First-principles data

tetragonal CsAuC2 [P4_2/mmc] by r2SCAN+SOC -> mean atomic volume 29.7 Å^3/atom
monoclinic In2AlSb3 [Cm] by PBEsol -> mean atomic volume 25.5 Å^3/atom
tetragonal Ta2VSi2 [P4/mbm] by HSE06 -> mean atomic volume 14.7 Å^3/atom
rhombohedral Sn2Pb3Se2Te3 [R3m], under uniaxial strain of -2.4% in the [1-100] direction by PBEsol -> mean atomic volume 30.2 Å^3/atom
tetragonal CaNiRuSi2 [I-4m2] by r2SCAN -> mean atomic volume 15.9 Å^3/atom
tetragonal SrYSi [P4/nmm] by r2SCAN -> mean atomic volume 30.5 Å^3/atom
CSi3 [P2/m] by r2SCAN -> mean atomic volume 13.6 Å^3/atom
cubic Ta7In [Fm-3m] by r2SCAN -> mean atomic volume 18.6 Å^3/atom
monoclinic SrLa2F8 [C2/m] by PBEsol -> mean atomic volume 14.9 Å^3/atom
AuGa [Pnma] by HSE06 (remark: doubtful: it relaxed to a cell whose proportions differ from the given one's by over 8%) -> mean atomic volume 17.7 Å^3/atom [experimental value: volume = 17.14 Å³/atom (diffraction)]
hexagonal LaIr3Cu2 [P6/mmm] by MACE-MPA-0 (machine-learned potential) -> mean atomic volume 17.3 Å^3/atom
hexagonal Hf2GaC [P6_3/mmc] by AM05 -> mean atomic volume 15.9 Å^3/atom
tetragonal WPtAg [P4/nmm], ε_biax = +1.2% in the (001) plane by EAM (force field) -> mean atomic volume 16.4 Å^3/atom
tetragonal CuHg2AlSe4 [I-4] by PET-MAD-S 1.6 (machine-learned potential) -> mean atomic volume 25.3 Å^3/atom
YCu3AgZn2 [Fmm2] by PBEsol -> mean atomic volume 15.0 Å^3/atom
Hf3BN2 [Immm], -2.25% biaxial strain in the (001) plane by CHGNet 0.3.0 (machine-learned potential) -> mean atomic volume 12.2 Å^3/atom